With PET-OMat-S (machine-learned potential), we obtain for InN2Y in Cmmm, orthorhombic an arithmetic mean of the Voigt and Reuss shear moduli of 83.85 GPa, a Young's modulus (Voigt–Reuss–Hill average) of 212.1 GPa, a ν (Hill average) of 0.265, a longitudinal wave speed cL in a polycrystal of 6.161 km s⁻¹, a polycrystalline shear wave velocity of 3.483 km s⁻¹ and a Debye temperature derived from elastic moduli of 479.5 K.

Calculations on In6NP5 in C222, orthorhombic with GFN1-xTB (tight binding) (remark: without LO-TO splitting) yield a highest-frequency Γ mode without LO–TO splitting of 387 cm⁻¹.

Calculations on CdCs2O6Se2 in R-3m, rhombohedral with revTPSS (remark: doubtful) yield a hole effective mass (harmonic mean over directions) of 6.246 m₀.

With DFT-PBE, we obtain for w-AsB (-1% biaxial strain in the (0001) plane) a strain along the (0001) plane normal of 0.138 %.

Calculations on ordered Ba0.5Sr0.5Mg2Sb2 in P-3m1, trigonal with revPBE (remark: doubtful: it includes the strain energy of another functional's geometry) yield an enthalpy of formation of -0.77 eV atom⁻¹.

With DFT-PBE, we obtain for MoO4Rb2 in C2/m, monoclinic (+0.75% uniaxial strain along [100]) a hole effective mass (harmonic mean over directions) of 4.220 m₀ and a σ (uniaxial, tension positive) of 0.218 GPa.

With DFT-PBEsol, we obtain for a sheet of WTe2 (+3% uniaxial strain in its plane, at right angles to a shortest lattice vector) a cell parameter a of 3.376 angstrom, a lattice parameter b of 6.428 angstrom, a mean nearest-neighbour (NN) spacing of 2.726 angstrom, an out-of-plane distance between the outermost atoms of 4.131 angstrom, a shortest W–neighbor distance in the first coordination shell of 2.684 angstrom and a maximum distance from W to its first-shell neighbors of 2.868 angstrom.

Calculations on ordered InCl0.75Br0.25 in P4/mmm, tetragonal (at 1.5 GPa) with DFT-PBEsol yield a volumetric change of -4.429 %.

With DFT-r2SCAN, we obtain for 3R-AgInO2 a V/N of 14.8 A^3/atom. In the lab, it shows a volume of 14.63 Å³/atom (diffraction).

Calculations on Ge5Si in P-62m, hexagonal with DFT-PBE yield a lowest q = 0 optical phonon frequency ν_opt (minus sign if imaginary) of 56.68 cm⁻¹.

With GW (G0W0@PBE), we obtain for orthorhombic BaO3Ti (-0.75% biaxial strain in the (010) plane) a calculated direct band gap of 3.893 eV. Experimentally, unstrained BaO3Ti (P4mm) has a smallest direct gap of 3.05 eV (298 K, optical absorption).

Calculations on C2HfSi in Cm, monoclinic with HSE03 yield a calculated direct band gap of 1.418 eV.